crystal, symmetry, system, method, result, measured
Ga3Si5P2, Pmma, -, DFT (PBEsol), magnetic moment 0.0 μB per atom, -
Ta2SrO6, "P-31m, No. 162", spin-paired calculation, r2SCAN meta-GGA, volume 14 Å³ per atom, Ta2SrO6 (Pnma): volume 13.12 Å³/atom (diffraction)
GaNa3P2, "Ibam, No. 72", -, r2SCAN meta-GGA, formation energy -0.5 eV per atom, -
SnNaF3, "R3c, No. 161", -, r2SCAN meta-GGA, shear modulus 8 GPa; Young's modulus 19.2 GPa, -